First-principles data

Compound & Space group & Theory & R2SCAN gap without the coupling [eV] & experiment \\
\hline
thallium(I) orthoborate (Tl$_{3}$BO$_{3}$) & P6$_{3}$/m & DFT-r2SCAN & 1.65 & - \\
Ga2 N4 Sr3 & Pnna & DFT-r2SCAN & 2.15 & - \\
BaSi4O9 & P321 & DFT-r2SCAN & 5.32 & - \\
Na3 P11 & Pbcn & DFT-r2SCAN & 2.03 & - \\
In4 Se4 Sn1 & Pa$\bar{3}$ & DFT-r2SCAN & 1.40 & band gap 1.6 eV (powder, diffuse reflectance UV-visible spectroscopy) \\
O15 Sr5 Ta4 & P$\bar{3}$c1 & DFT-r2SCAN & 3.94 & O15 Sr5 Ta4 (P-3m1): band gap 4.51 eV (powder, optical absorption) \\
C$_{13}$H$_{17}$BrN$_{2}$O & P2$_{1}$ & DFT-r2SCAN & 3.96 & - \\
barium aluminum pentafluoride (BaAlF$_{5}$) & C2/c & DFT-r2SCAN & 7.65 & - \\
I6 Na2 Se1 & R$\bar{3}$ & DFT-r2SCAN & 1.86 & - \\
yttrium oxyselenide (Y$_{2}$O$_{2}$Se) & P$\bar{3}$m1 & DFT-r2SCAN & 2.56 & - \\
NaPbCuO4 & Imma & DFT-r2SCAN & 0.35 & - \\
Br4 Cl2 Ga2 Zr1 & C2/m & DFT-r2SCAN & 2.52 & - \\